Calculated properties

| formula | symmetry | case | theory | remark | result | expt. |
|---|---|---|---|---|---|---|
| Na3VTe4 | No. 160 | - | PBEsol | - | elastic stiffness c44 6.15 GPa; Poisson's ratio (Voigt–Reuss–Hill average) 0.416; polycrystalline longitudinal elastic wave velocity v_l 2.382 km s⁻¹; shear sound speed (polycrystalline) 0.901 km s⁻¹; elastic Debye temperature θ_D 98.77 K | - |
| MgIr2Ga2 | No. 127 | - | PBEsol | - | calculated VBM–CBM gap 0.00 eV | - |
| Ta3MnIr4 | No. 65 | - | r²SCAN | - | ΔE_f -0.61 eV per atom | - |
| ordered Hf0.8Zr0.2S2 | No. 12 | - | r2SCAN+D3(BJ) | doubtful | m_e* 0.65 m0 | - |
| CuFeBi | No. 129 | -0.8% [001] uniaxial strain | vdW-DF-C09 | - | density of states N(E) averaged over approximately E_F ± 0.2 eV 0.394 states/eV per atom; spin polarization near the Fermi level -8.10 %; highest spin moment of any atom 2.427 μ_B | - |
| Ta2MoCo6Al3 | No. 123 | - | mBEEF | doubtful: it includes the strain energy of another functional's geometry | ΔE_f -0.37 eV per atom | - |
| ordered Sn0.25Ge0.5Si0.25Se2 | No. 81 | - | HSE06 | - | calculated VBM–CBM gap 2.36 eV | - |
| Ce2AsCl2I | No. 99 | - | PET-OMat-S (machine-learned potential) | - | compression modulus 46 GPa | - |
| Hf3Te2 | No. 139 | (001) plane strained biaxially by -1.2% | rVV10 | - | mean atomic volume 25.2 A^3/atom | - |
| Cs2InBiI6 | No. 146 | - | LDA | doubtful | mean atomic volume 44.1 A^3/atom | - |
| Ca2In | No. 189 | - | PBEsol | - | mean atomic volume 31.8 A^3/atom | Ca2In (Pnma): volume 32.53 Å³/atom (diffraction) |
| Nb4TaC4 | No. 87 | - | PBEsol+DMFT | - | largest screened d-shell local moment in the paramagnetic phase 0.067 μ_B; instantaneous d-shell moment (maximum over sites) 1.664 μ_B; mass enhancement m*/m 1.046 | - |